DFT results

Within DFT (PBEsol), PbS (lead sulfide) (Fm-3m) (with the lattice vectors of PbSe) is found to have an average nearest-neighbour interatomic distance of 3.049 Å and a mean distance between the sulfur site and the 6 closest atoms of 3.049 Å.
FeCo2NiB4 (Amm2) was studied in DFT (PBEsol), where its DOS within ~0.2 eV of E_F equals 0.370 states/eV per atom, its spin polarization near the Fermi level equals 4.40 % and its highest spin magnetic moment among all atomic sites equals 0.459 μ_B.
Within PET-MAD-S 1.6 (machine-learned potential), Ti3TaSi4 (Pmmm) is found to have a shear modulus (VRH average) of 62.26 GPa, a Young's modulus (Voigt–Reuss–Hill average) of 162.6 GPa, a Hill-averaged Poisson ratio of 0.306, an isotropic aggregate V_P of 6.016 km/s, a polycrystalline transverse sound velocity of 3.183 km/s and a θ_D from the mean sound velocity of 431.9 K.
Within r2SCAN+D3(BJ), ordered Hf0.5Zr0.5S2 (C2/m) (ordered, space group C2/m, 67% unlike pairs) is found to have a calculated density of 4.909 g/cm3 and an average nearest-neighbour interatomic distance of 2.539 Å.
Ni4As3Bi (Pmm2) (-1.5% uniaxial deformation along [100], cell otherwise fixed) was studied in revPBE, where its DOS within ~0.2 eV of E_F equals 0.605 states/eV per atom.
Within PET-OMat-S (machine-learned potential), Cr4GaS8 (F-43m) is found to have a formation energy of -0.70 eV/atom.
Within DFT (PBE), rocksalt zinc oxide (Fm-3m) (-3% biaxial strain parallel to (110)) is found to have a mean atomic volume of 9.9 A^3/atom. In the lab, unstrained ZnO (P63mc) shows a volume of 11.90 Å³/atom (298 K, diffraction).
ordered In0.2Al0.8P0.6As0.4 (R3m) (+2.4% biaxial strain parallel to (0001)) was studied in DFT (PBE), where its hole conductivity effective mass (directional harmonic mean) equals 0.268 mₑ, its strain energy equals 12.38 meV atom⁻¹ and its average of the two in-plane principal stresses (tension taken as positive) equals 3.488 GPa.
Within DFT-LDA, ordered GeS0.5Se0.5 (Amm2) is found to have a formation energy of -0.31 eV/atom.
TiPt6Si6 (P6/mmm) (at 10 GPa) was studied in SCAN (remark: doubtful), where its mean atomic volume equals 14.2 A^3/atom.
CoPdNi2 (Pmm2) was studied in DFT (PBE), where its DOS within ~0.2 eV of E_F equals 1.394 states/eV per atom, its average v_F equals 2.173 10⁵ m/s, its spin polarization near the Fermi level equals -78.29 % and its highest spin magnetic moment among all atomic sites equals 1.855 μ_B.
Within EAM (force field), MoCu (P4/nmm) (remark: doubtful: it relaxed to a cell whose proportions differ from the given one's by over 8%) is found to have a mean atomic volume of 14.5 A^3/atom.